First-principles data

According to PET-OMat-S (machine-learned potential), SnZnSe2 (R-3m) has a bulk modulus of 56 GPa.

According to PET-OMAD-S (machine-learned potential), TaNbW2 (F-43m) has a bulk modulus of 226 GPa.

At the PET-MAD-S 1.6 (machine-learned potential) level, TaW2Ti (Pmmm) shows a bulk modulus of 186 GPa.

At the DFT-PBE level, vacancy-ordered double perovskite Cs2MoCl6 shows a bulk modulus of 8 GPa.

At the MACE-MPA-0 (machine-learned potential) level, Li2CdPb (Fm-3m) shows a bulk modulus of 27 GPa.

At the rev-vdW-DF2 level, macedonite (PbTiO3) shows a bulk modulus of 81 GPa. When PbTiO3 (P4mm) is measured, the bulk modulus is 81.56 GPa.

According to SevenNet-0+D3(BJ) (machine-learned potential), HfSn3S7Se (Pm) has a bulk modulus of 32 GPa.

According to PBE+D3(BJ), TiS2 (P-3m1) (cell parameters taken from SnS2) has a bulk modulus of 10 GPa. As measured, unstrained TiS2 (P-3m1) has a bulk modulus of 45.9 GPa.

At the DFT-PBEsol level, Li3As (P63/mmc) shows a bulk modulus of 37 GPa.

At the PET-OMAD-S (machine-learned potential) level, AgSr2CBr (P4/mmm) shows a bulk modulus of 45 GPa.

According to DFT-PBEsol, 3C-SiC has a bulk modulus of 222 GPa. As measured, it has a bulk modulus of 224 GPa (β (cubic)).

According to PET-MAD-S 1.6 (machine-learned potential), TaMoC2 (P4/mmm) has a bulk modulus of 284 GPa.

According to DFT (r2SCAN), defect chalcopyrite CdIn2Te4 has a bulk modulus of 25 GPa.

At the EAM (force field) level, Fe2PtPdNi8 (Pm) shows a bulk modulus of 173 GPa.

At the r2SCAN+D3(BJ) level, HfSSe (P3m1) shows a bulk modulus of 37 GPa.

According to SevenNet-l3i5+D3(BJ) (machine-learned potential), SrCdAsCl (Pmm2) (remark: doubtful) has a bulk modulus of 51 GPa.

At the DFT (LDA) level, bcc Fe (Im-3m) shows a bulk modulus of 254 GPa. Experimentally, it has a bulk modulus of 160 GPa (approximate).

At the DFT-PBEsol level, WRu3 (Pmmm) shows a bulk modulus of 337 GPa.

According to DFT (LDA), wurtzite ZnS (P63mc) has a bulk modulus of 87 GPa. In experiments on it, the bulk modulus is 80 GPa (energy-dispersive x-ray diffraction in a diamond anvil cell).

According to PET-OMat-S (machine-learned potential), Rh3PtNi2Al6 (P4mm) has a bulk modulus of 177 GPa.

According to DFT-PBEsol, In2GaAs3 (P3m1) has a bulk modulus of 59 GPa.

At the r2SCAN+rVV10+SOC level, InS (P63/mmc) (cell parameters taken from InSe) shows a bulk modulus of 11 GPa.

At the DFT-PBEsol level, MoSiC2 (P3m1) shows a bulk modulus of 224 GPa.

According to MACE-MPA-0 (machine-learned potential), VWO5 (Pmn21) has a bulk modulus of 132 GPa.

At the SevenNet-l3i5+D3(BJ) (machine-learned potential) level, YInGa2O6 (P-3m1) shows a bulk modulus of 166 GPa.

At the DFT-PBEsol level, L12 Cu3Au (Pm-3m) (cell parameters taken from Co3Au) shows a bulk modulus of 229 GPa. As measured, unstrained Cu3Au (Pm-3m) has a bulk modulus of 152 GPa.

At the SevenNet-l3i5 (machine-learned potential) level, ThFeSe3 (Cmcm) shows a bulk modulus of 107 GPa.

At the DFT (r2SCAN) level, Y4As2Se3 (P-6m2) shows a bulk modulus of 60 GPa.

At the SevenNet-0 (machine-learned potential) level, Mg2HfGeO6 (R3) shows a bulk modulus of 147 GPa.

At the DFT-PBEsol level, Y3InP4 (Pm-3m) shows a bulk modulus of 86 GPa.

According to PET-MAD-S 1.6 (machine-learned potential), SnSiC2 (P3m1) has a bulk modulus of 173 GPa.

At the PET-OMat-S (machine-learned potential) level, Cs2TlNiF6 (Fm-3m) shows a bulk modulus of 48 GPa.